Simulation summary

CuCaSe4O10 [P-1] by r²SCAN+U+rVV10 => mean atomic volume 14.6 A^3/atom
Ir4Ba3Ge16 [I4/mmm] by r²SCAN+rVV10 => mean atomic volume 20.7 A^3/atom
Fe4Ni5Te4 [I4/m] by r²SCAN => mean atomic volume 17.2 A^3/atom
NiMgLiO3 [Cm] by r²SCAN+U => mean atomic volume 8.6 A^3/atom
Al5Ga3Zn4O16 [P1] by HSE => mean atomic volume 9.8 A^3/atom
rhombohedral elemental bismuth [R-3m] by r²SCAN+rVV10 => mean atomic volume 35.5 A^3/atom; vs experiment: volume = 34.99 Å³/atom (4 K, diffraction)
LuNiSi2 [Cmcm] by r²SCAN => mean atomic volume 15.4 A^3/atom
Ba4Nb12O19 [Pmmm] by r²SCAN => mean atomic volume 13.4 A^3/atom
Ca2BiI [I41/amd] by r²SCAN+rVV10 => mean atomic volume 34.4 A^3/atom
W12Te2Se11S11 [P31m] by r²SCAN+D4 => mean atomic volume 20.1 A^3/atom
Al11Ga4Li5O10N10 [Pmc21] by HSEsol => mean atomic volume 10.2 A^3/atom
Mo4ErNa5O16 [I41/a] by r²SCAN => mean atomic volume 14.0 A^3/atom
BiZr4Te3 [Pmmn] by r²SCAN+rVV10 => mean atomic volume 25.7 A^3/atom
RuCoP2 [P63/mmc] by r²SCAN => mean atomic volume 12.8 A^3/atom
Zn4Cu2La2Ca [Cmmm] by GGA-PBEsol => mean atomic volume 20.9 A^3/atom
LiFe2Al [I4/mmm] by r²SCAN => mean atomic volume 12.4 A^3/atom
Ag2KSe2 [P4/mmm], spin-unpolarized by r²SCAN => mean atomic volume 25.1 A^3/atom
Sc15Fe8BaS32 [R-3m] by r²SCAN => mean atomic volume 21.1 A^3/atom
Ta4TiN5 [R-3m] by r²SCAN => mean atomic volume 10.5 A^3/atom
CsCdScSe3 [Cmcm] by r²SCAN => mean atomic volume 30.0 A^3/atom
Bi4PdO5(SO4)2 [P-4] by r²SCAN => mean atomic volume 16.3 A^3/atom
sulphotsumoite (Bi3Te2S) by r²SCAN+rVV10 => mean atomic volume 32.4 A^3/atom
Mg5In4Ga4Se17 [I-4] by r²SCAN+rVV10 => mean atomic volume 26.6 A^3/atom
TlBi15O8F32 [P1] by r²SCAN+rVV10 => mean atomic volume 13.6 A^3/atom